DFT results

At the PBEsol level, RhCo3 in P-6m2 shows a DOS within ~0.4 eV of EF of 1.144 states/eV per atom and a maximum spin magnetic moment on a single atom of 1.616 Bohr magnetons.
At the SevenNet-0 (machine-learned potential) level, Sr2PbTiO6 in #87 (remark: without LO-TO splitting) shows a highest phonon wavenumber at q = 0 (without LO–TO splitting) of 698 cm^-1.
According to PBEsol, BiAlAsSb in #160 has a DOS within ~0.2 eV of EF of 0.515 states/eV per atom and an avg. Fermi velocity vF of 9.684 10⁵ m/s.
According to PBEsol, YGaAlN3 in #44 has a V/N of 11 A^3/atom.
According to HSE06@PBE, Ga2Al2SnO8 in C2/m has a calculated direct band gap of 4.840 eV.
At the PBEsol level, orthorhombic PtSi in #62 (+1% biaxial strain in the (001) plane) shows a first-shell Pt bond distance (max.) of 2.901 Å and a perpendicular strain ε⊥ along the (001) normal of -0.933 %.
According to vdW-DF2, KTiOSe in Pmm2 (remark: doubtful: it includes the strain energy of another functional's geometry) has a formation energy per atom of -1.9 eV/atom.
At the PBEsol level, ordered CaTe0.5Se0.5 in #99 (P4mm order with 50% unlike pairs) shows a calculated bandgap of 1.4 eV.
According to AM05, Fe3Co2Mn in P-3m1 (-1% biaxial strain in the (10-10) plane) has a DOS within ~0.2 eV of EF of 1.040 states/eV per atom, a spin polarization near EF of 28.02 % and a maximum spin magnetic moment on a single atom of 2.522 Bohr magnetons.
According to LDA, HgMnTe2 in P-3m1 (remark: doubtful: it relaxed to a cell whose proportions differ from the given one's by over 8%) has a lowest q = 0 optical phonon frequency ν_opt (minus sign if imaginary) of 25.94 cm^-1.
According to WC, Cu2GaAlO4 in #164 has a CBM effective mass of 0.52 mₑ.
At the PBEsol level, Ba2Na2CS in #187 shows a formation energy per atom of -0.1 eV/atom.
At the PET-OMat-S+D3(BJ) (machine-learned potential) level, wolframite-type MgWO4 (-0.8% biaxial strain in the (100) plane) shows a strain energy of 1.080 meV/atom and an average in-plane normal stress (+ tensile, − compressive) of -1.954 GPa.
According to HSE06, GeO in #129 has a calculated direct band gap of 2.717 eV.
According to PBE, LaAlO3 in #74 has a V/N of 11 A^3/atom. When LaAlO3 (Pm-3m) is measured, the volume is 11.08 Å³/atom (diffraction).
At the r2SCAN+rVV10 level, TaNbN2 in C2 (-0.5% biaxial strain in the (010) plane) shows a DOS within ~0.4 eV of EF of 0.113 states/eV per atom.
According to SevenNet-l3i5 (machine-learned potential), Rb3As5O9 in #157 has a formation energy per atom of -1.4 eV/atom.
According to PBE+D3(BJ), ZrSe2 in #164 (remark: without LO-TO splitting) has a highest phonon wavenumber at q = 0 (without LO–TO splitting) of 249 cm^-1.
At the LDA level, In2NAs in #25 shows a V/N of 21 A^3/atom.
According to PBEsol, Sr2AlTaO6 in #148 has a calculated direct band gap of 3.590 eV.
According to HSE06, SrMn2As2 in #164 (no spin) has a calculated bandgap of 0.0 eV.
According to HSE06@PBE, Mo2Se3Te in P3m1 (+0.5% uniaxial strain along [11-20]) has a calculated bandgap of 1.0 eV. Experiment gives Mo2Se3Te (alloy, P63/mmc) an optical gap of 1.42 eV (1 layer, photoluminescence peak).
At the LDA level, Rb2CdSe2O6 in #166 shows a lowest q = 0 optical phonon frequency ν_opt (minus sign if imaginary) of 47.57 cm^-1, an ε∞ (isotropic average) of 3.380, an isotropically averaged refractive index n(λ → ∞) of 1.839 and a ne − no of -0.184.
According to MACE-MPA-0 (machine-learned potential), HfTiC in R3m (remark: without LO-TO splitting) has a highest phonon wavenumber at q = 0 (without LO–TO splitting) of 466 cm^-1.